B19 PdTi by r2SCAN -> titanium 3d density of states at the Fermi energy per eV per titanium atom 1.35, palladium 4d density of states at the Fermi energy per eV per palladium atom 0.20
cubic InIr3B (Pm-3m, #221) by r2SCAN -> average Bader volume per Ir atom 17.3 Å3, average Bader volume per In atom 13.7 Å3, average Bader volume per B atom 5.4 Å3
rhombohedral NbTi3S8 (R-3m, #166) by r²SCAN+rVV10 -> dip position in the reflection spectrum 420 nm, minimum reflectance of the dip 19 %
monoclinic lithium ammonium monofluorophosphate (NH4LiPO3F) (P2_1/c, #14) by r²SCAN+rVV10 -> volume 8.6 Å³ per atom [experiment: volume 9.00 Å³/atom (diffraction)]
triclinic RbGeTaSe5 (P-1, #2) by r²SCAN+rVV10 -> volume 27.9 Å³ per atom
tetragonal GaRh6Ru (P4/mmm, #123) by r2SCAN -> ⟨q_Bader⟩(Ru) 0.27 e, ⟨q_Bader⟩(Rh) -0.15 e, ⟨q_Bader⟩(Ga) 0.66 e
tetragonal Ag2RuY3 (P4/mmm, #123) by r2SCAN -> interband ε_2 at 3 eV 7.4, interband ε_2 at 5 eV 8.0
tetragonal Mg4Sr2Ge3Si (P-4m2, #115) by r2SCAN -> width of the photon-energy range with hyperbolic dispersion 1.22 eV, mean imaginary part of the interband dielectric function from 800 to 2500 nm 8.1
K2MoBr4F2 (Fmmm) by r²SCAN+U+rVV10 -> DOS effective mass m_d* of the conduction band 5.3 m₀, effective DOS N_c (T = 300 K) 3.1e+20 cm^-3, energy separation to the next conduction band of the same spin 1.09 eV, hole effective mass m_h* 12 m₀, valence-band density-of-states effective mass 7.5 m₀, hole effective density of states (Nv) at 300 K 5.2e+20 cm^-3
cubic PtCr4W (F-43m, #216) by r2SCAN -> largest spin magnetic moment in an atom-centered sphere 0.61 μB, splitting between spin-up and spin-down bands averaged over the top 1 eV of filled states 0.123 eV, mean spin-splitting energy over the first 1 eV of the unoccupied bands 0.14 eV, maximal spin polarization P of the charge current 18 %
monoclinic SnPd3Mn (C2/c, #15) by r2SCAN -> largest spin magnetic moment in an atom-centered sphere 4.16 μB
triclinic C16H32CoN2O16P4 (P-1, #2) by r²SCAN+rVV10 -> shortest H–O bond length 0.97 Å, shortest N–H bond length 1.03 Å, shortest H–C bond length 1.08 Å, C–C nearest-neighbor distance 1.39 Å, shortest P–O bond length 1.50 Å, shortest Co–O bond length 2.04 Å
orthorhombic IrNiMo (Imm2, #44) by r2SCAN -> real part ε_1 of the complex permittivity for 633 nm light -0.48, ε″(633 nm) 39
tetragonal PtRh2Fe5 (I4/mmm, #139) by r2SCAN -> density of states at the Fermi level 0.75 per eV per atom
trigonal ZnGeSe2 (P3m1, #156) by HSE06 -> theoretical band gap E_g 1.65 eV
hexagonal CuMg3Sc3Ge2 (P-62m, #189) by r2SCAN -> formation energy -0.55 eV/atom
tetragonal Ta2Ca3O8 (I4_1/a, #88) by r2SCAN -> band gap pressure coefficient 19.3 meV/GPa, theoretical bandgap volume deformation potential α_V -2.51 eV, theoretical a_V (lowest direct gap) -2.66 eV, bulk modulus 130 GPa
monoclinic GaIr4Y4 (C2/m, #12) by r2SCAN -> second-order elastic constant C46 1.5 GPa
tetragonal GaPt3Ca2Si4 (P-4m2, #115) by r2SCAN -> second-order elastic constant C11 178 GPa, second-order elastic constant C12 70.7 GPa, second-order elastic constant C13 111 GPa, second-order elastic constant C33 199 GPa, second-order elastic constant C44 39.0 GPa, second-order elastic constant C66 26.6 GPa
orthorhombic InNaOSe (Pmc2_1, #26) by r2SCAN -> number of electrons in occupied 5s states per In atom 0.8, centroid of the occupied In 5s PDOS (E_VBM = 0) -4.67 eV, number of electrons in occupied 5p states per In atom 1.2, centroid of the occupied In 5p PDOS (E_VBM = 0) -3.37 eV, number of electrons in occupied 2p states per O atom 5.0, centroid of the occupied O 2p PDOS (E_VBM = 0) -1.87 eV
orthorhombic Mg10CaBa (Pmmm, #47) by r2SCAN -> Mg–Mg nearest-neighbor distance 3.04 Å, shortest Ca–Mg bond length 3.48 Å, shortest Ba–Mg bond length 3.64 Å
Pd6GaSn (P4/mmm) by r2SCAN -> Drude plasma frequency 4.13 eV, rms band velocity at the Fermi level 3.74 ×10⁵ m/s, ρ_0λ product 12.3 ×10⁻¹⁶ Ω m², minimum plasma energy ħω_p 4.07 eV, ω_p,max 4.24 eV, ρ_0λ along the best axis 11.4 ×10⁻¹⁶ Ω m²
orthorhombic MgBaHF3 (Cmcm, #63) by r2SCAN -> m_e* 1.10 m₀
orthorhombic Ag2BaGeSe4 (I222, #23) by HSE06 -> theoretical direct band gap 0.92 eV, theoretical fundamental gap including spin–orbit effects 0.92 eV [experiment: band gap 1.57 eV (orthorhombic)]